Compound & Space group & System & Theory & Remark & Result & expt. \\
\hline
CoHgAsBr & P3m1 & - & LDA & - & ΔEf -0.1 eV atom⁻¹ & - \\
InGa3TeSe3 & P3m1, #156 & +2% biaxial strain parallel to (0001) & PBE+D3(BJ) & - & atomic volume 28 Å³ per atom & - \\
Hf2Pt2S7Se & Cm, #8 & - & rSCAN & - & average electron effective mass 0.44 m_e & - \\
InGaNAs & Pm, #6 & +1% biaxial strain parallel to (001) & MACE-MPA-0 (machine-learned potential) & - & atomic volume 20 Å³ per atom & - \\
W3TiS4Te4 & Pm, #6 & - & vdW-DF-C09 & - & N(E) within ~0.4 eV of EF 0.455 states/eV per atom & - \\
Si3Ge2Sn & P3m1 & - & PBEsol & doubtful & N(E) within ~0.2 eV of EF 0.072 states/eV per atom & - \\
wurtzite gallium monoarsenide & - & - & AM05 & - & atomic volume 23 Å³ per atom & GaAs (F-43m): volume = 22.59 Å³/atom (diffraction) \\
HfRhSi & P-62m, #189 & - & PBE & - & ΔEf -1.0 eV atom⁻¹ & - \\
MnCoPtNi & Pmmm, #47 & - & PBEsol & - & ΔEf -0.1 eV atom⁻¹ & - \\
NiPd2Zn & P4/mmm & on the lattice of NiCu2Zn & r2SCAN & - & net magnetic moment μ 0.2 μB per atom & - \\
Ba2FeSnO6 & Cmmm, #65 & - & PET-OMat-S (machine-learned potential) & doubtful; without LO-TO splitting & highest optical phonon frequency at Γ 621 cm^-1 & - \\
GeSb2Te4 & I-4m2 & - & PET-MAD-S 1.6 (machine-learned potential) & doubtful: it includes the strain energy of another functional's geometry & ΔEf 0.0 eV atom⁻¹ & GeSb2Te4 (phase not stated): formation enthalpy = -92 kJ/mol \\